Calculated properties

Crystal; Space group; System; Method; Remark; Result; measured
CeN₂; #15; -; r2SCAN; -; "elastic shear modulus 56 GPa; Young's modulus 145 GPa"; -
KLa₂SbTe₂ (0001) surface; #164; -; r2SCAN+rVV10; -; E_surf 0.47 J m-2; -
LiYF4; I-43d; -; r2SCAN; -; mean atomic volume 12.8 Å3/atom; LiYF4 (I41/a): volume = 11.93 Å³/atom (diffraction)
Ca2GeS4; Pnma; -; HSE06; -; computed energy band gap 3.70 eV; -
Ti₂VW; #225; -; r2SCAN+rVV10; -; mean atomic volume 15.8 Å3/atom; -
V₂SiO₄; #51; neutral vacancy on the Si sublattice; r2SCAN; -; change in net magnetic moment per vacancy 0.08 Bohr magnetons; -
Sc2TiN3; C2/m; -; r2SCAN; -; magnetic moment 0.00 μB per atom; -
Hg₂CdZnSe₄; #82; -; r2SCAN+rVV10; -; ΔHf -0.50 eV/atom; -
K₂S (140) surface; #38; -; r2SCAN+rVV10; -; "ionisation energy I at the semilocal level 2.90 eV; semilocal EA 0.18 eV"; -
Hf₈Zr₁₂O₃₇S; #1; -; r2SCANh; -; ΔHf -3.62 eV/atom; -
Si₂O₃S; #12; -; r2SCAN+rVV10; -; ΔHf -2.35 eV/atom; -
Na2SiO3; Cmc21; -; derived from HSE06, and from the study of self-trapping (r2SCAN, with the carrier's self-interaction removed), with any spin-orbit correction; -; computed band gap (including any spin-orbit correction) minus the self-trapped hole level depth 3.56 eV; -
TaMo₇Ge₈Si₈; #99; H interstitial; r2SCAN; -; "E_bind (single H interstitial) -0.56 eV; effective volume of one added hydrogen atom 2.7 Å3; net spin moment change of the simulation cell after inserting one hydrogen atom 0.00 Bohr magnetons"; -
TiO(SO₄); #85; -; r2SCAN+U; -; magnetic moment 0.00 μB per atom; -
TlGd4Al3Ta2O16; P21/c; -; r2SCAN; -; computed energy band gap 3.56 eV; -
Gd₃Mg₂Si₃O₁₁N; #22; -; r2SCAN; the magnetic order is undecided; "largest local moment 6.88 Bohr magnetons; spontaneous magnetization 0.18 T; ferromagnetic stabilization energy relative to the lowest competing magnetic order 0.0 meV per magnetic atom"; -
K6Mo2O9; Fm-3m; interstitial O; r2SCAN; -; "E_bind (single O interstitial) 1.06 eV; effective volume of one added oxygen atom 7.3 Å3; net spin moment change of the simulation cell after inserting one oxygen atom 0.00 Bohr magnetons"; -
SrZnO₂; #62; ion: Mn2+; a hybrid's calculation of manganese's light (HSE06 ΔSCF on r2SCAN+U's structure, scaled to measurement); -; Mn²⁺ photoluminescence (PL) energy 2.11 eV; -
Ti₃BeGe₄Sb₂; #63; -; r2SCAN; -; magnetic moment 0.00 μB per atom; -
ScTaIr₂SnTe; #115; -; r2SCAN; -; ΔHf -0.80 eV/atom; -
RaPd₂Sn; #59; -; r2SCAN; -; incompressibility 52 GPa; -
BiGe3Te4; Pm; -; optB86b-vdW; -; "density ρ 6.75 g/cc; ΔE vs. competing phases 90 meV atom⁻¹; density of states at the Fermi level 0.27 per eV per atom"; -
RhCuAl₂; #225; -; r2SCAN+rVV10; -; "elastic shear modulus 63 GPa; Young's modulus 169 GPa"; -
Y₃IrO (130) surface; #63; -; r2SCAN; -; E_surf 1.07 J m-2; -